DFT results

Q: What does AM05 give for YCu3Ge (space group P4mm)?
A: The near-Fermi-level density of states (DOS, window half-width ≈ 0.2 eV) is 0.495 states/eV per atom.

Task: estimate the PBEsol+D3(BJ) result for MgZnSb₂O₇ (space group #5) (remark: doubtful: it includes the strain energy of another functional's geometry).
Answer: formation energy -1.63 eV atom⁻¹

Task: estimate the DFT (r2SCAN) result for Y2RhCdAl4 (space group Amm2).
Answer: near-Fermi-level density of states (DOS, window half-width ≈ 0.2 eV) 0.326 states/eV per atom

Q: What does rVV10 give for magnesium metagermanate (space group #11)?
A: The lowest optical phonon frequency at Γ (imaginary shown as negative) is 85.12 cm⁻¹.

Task: estimate the rVV10 result for SnSiS2Te2 (space group P21).
Answer: atomic volume 31.8 Å³/atom

When unstrained CdSe (P63mc) is measured, the band gap is 1.7 eV (300 K).
Q: What does evGW@r2SCAN give for wurtzite cadmium selenide (uniaxially strained by -1% along [11̄00])?
A: The calculated band gap Eg is 1.62 eV.

Task: estimate the DFT (PBEsol) result for V₂Au (space group #12) (uniaxially strained by -1.6% along [001]).
Answer: lowest optical phonon frequency at Γ (imaginary shown as negative) 100.8 cm⁻¹

Experiment gives AlTaO4 (C2/m) a volume of 11.73 Å³/atom (diffraction).
Task: estimate the PET-OMAD-S (machine-learned potential) result for aluminum tantalate (space group #216).
Answer: atomic volume 23.8 Å³/atom